DFT results

Task: estimate the DFT-PBE result for CSi7 [P3m1] (remark: doubtful: it includes the strain energy of another functional's geometry).
Answer: energy of formation 0.2 eV/atom

Q: What does PBE+D3(BJ) give for neutral Cu at an interstitial site in trigonal ordered GaTe0.5Se0.5 [No. 156] (supercell size: 48 atoms, reference: pure elements)?
A: The defect formation energy is 1.4 eV.

Task: estimate the rev-vdW-DF2 result for a sheet of orthorhombic GeS [Pnma] (2 layers).
Answer: mean distance to the nearest neighbour 2.437 Å, height between the outermost atoms 7.878 Å and mean spacing of the layers 5.257 Å

Q: What does HSE06@PBE give for As substituting for P in InPS4 [C2] (under +0.75% of biaxial strain in the (100) plane, 1 in 5)?
A: The calculated widest gap near the Fermi level is 3.134 eV and the calculated gap between filled and empty levels is 3.134 eV.
Measurements on undoped InPS4 (I-4) find a band gap of 3.44 eV.

Q: What does SevenNet-0 (machine-learned potential) give for monoclinic Al4BSb3As2 [No. 8]?
A: The shear modulus (Hill average) is 23.20 GPa, the Young's modulus (Hill average) is 61.85 GPa, the highest zone-centre vibration of the computed cell is 541.0 cm⁻¹, the energy of mixing from Al4BSb5 and Al4BAs5 in the Imm2 structure is -6.542 meV/atom, the Poisson's ratio (Hill average) is 0.333 and the Vickers hardness (empirical estimate) is 3.504 GPa.

Q: What does DFT-PBEsol give for the (11-20) surface of Al2CO [P-6m2] (8.6 Å film)?
A: The ionization energy is 5.2 eV.

Q: What does r²SCAN+rVV10 give for a substitutional Sn dopant in germanium (1/32 substitution)?
A: The calculated widest gap near the Fermi level is 0.318 eV and the calculated gap between filled and empty levels is 0.318 eV.

Q: What does DFT-r2SCAN give for Sb incorporated on the Co sublattice in monoclinic SnCoNa2O4 [No. 12] (1/4 substitution) (remark: doubtful: it includes the strain energy of another functional's geometry)?
A: The substitution energy is 2.8 eV.

Q: What does SevenNet-0 (machine-learned potential) give for Sn incorporated on the As sublattice in arsenopyrite (iron arsenide sulfide) (1/12 substitution)?
A: The substitution energy is 0.7 eV.

Q: What does DFT-r2SCAN give for the neutral Te vacancy (next to 3 Cd and 1 Mg) in trigonal ordered Mg0.5Cd0.5Te [No. 156] (supercell size: 36 atoms, reference: pure elements)?
A: The defect formation energy is 3.0 eV.

Q: What does optB88-vdW give for a neutral W interstitial in hexagonal tungsten monophosphide [No. 187] (36 atoms/cell)?
A: The density of states within about 0.4 eV of the Fermi level is 0.434 states/eV per atom.

Task: estimate the DFT-PBEsol result for the neutral Hf vacancy in cubic trihafnium tetranitride [No. 220] (nitrogen-rich, 28 atoms/cell).
Answer: defect formation energy 8.5 eV